Computed values

r2SCAN+rVV10 predicts that Cu(110) under 1.5% of biaxial compression has a work function Φ of 4.38 eV.
optB88-vdW//rev-vdW-DF2 gives cubic AlIr (210) in Pm-3m (outer planes as cut: Ir/Al/Ir/Al at depths of 0.0/0.7/1.3/2.0 Å) (remark: not checked against measurements) a work function Φ of 4.85 eV.
r2SCAN+rVV10 on rescaled PBEsol geometries gives the (01-16) surface of Ti in P63/mmc (unreconstructed, vicinal to (0001)) (remark: not checked against measurements; run without spin, though a magnetic state lies lower) a work function Φ of 4.01 eV. When Ti (hcp, P63/mmc) is measured, the work function is 4.33 eV.
RPBE predicts that Ir(111) with Ge in a quarter of its top layer (remark: the added element's arrangement is assumed) has a work function Φ of 4.94 eV.
LDA on rescaled PBEsol geometries gives cubic niobium (110) in Im-3m (no reconstruction) (remark: not checked against measurements) a work function Φ of 4.78 eV. Experimentally, it has a work function of 4.63 eV ((110) face).
RPBE//rev-vdW-DF2 gives orthorhombic zirconium disilicide (130) in Cmcm (outer planes as cut: Si/Si/ZrSi/Si at depths of 0.0/1.5/1.7/2.7 Å, axes: 3.7 × 14.8 × 3.7 Å) (remark: not checked against measurements; the surface reconstructs far from this termination) a work function Φ of 4.19 eV. In experiments on ZrSi2 (Cmcm), the work function is 3.9 eV (approximate mid-value of reported values).
RPBE//rev-vdW-DF2 gives cubic trimolybdenum silicide (210) in Pm-3n (outer planes as cut: Mo4Si/Mo/Si/Mo at depths of 0.0/0.5/1.1/1.6 Å) (remark: not checked against measurements) a work function Φ of 4.28 eV.
r2SCAN+rVV10//rev-vdW-DF2 predicts that monoclinic AlCu (110) in C2/m (outer planes as cut: Cu/Cu/Al/Cu at depths of 0.0/0.4/0.6/1.0 Å, axes: 12.1 × 4.1 × 6.9 Å) (remark: not checked against measurements) has a work function Φ of 4.51 eV.
r2SCAN+rVV10//rev-vdW-DF2 predicts that the (001) surface of Ni2Si in Pnma (outer planes as cut: Ni/Si/Ni/Ni at depths of 0.0/0.6/1.0/1.9 Å, axes: 5.0 × 3.7 × 7.0 Å) (remark: not checked against measurements) has a work function Φ of 4.77 eV. In the lab, Ni2Si (Pnma) shows a work function of 4.94 eV.
RPBE gives Ru/W(110) surface alloy with 0.25 ML Ru in the top layer (remark: the added element's arrangement is assumed) a work function Φ of 4.60 eV.
r2SCAN+rVV10 gives sulfur adsorbed on Ru(0001) at a coverage of 0.25 monolayer (remark: the added element's arrangement is assumed) a work function Φ of 5.25 eV.
RPBE//rev-vdW-DF2 predicts that the (001) surface of CuAl2 in I4/mcm (outer planes as cut: Cu2/Al4/Cu2/Al4 at depths of 0.0/1.2/2.4/3.7 Å, axes: 6.0 × 6.0 × 4.9 Å) (remark: not checked against measurements) has a work function Φ of 4.16 eV.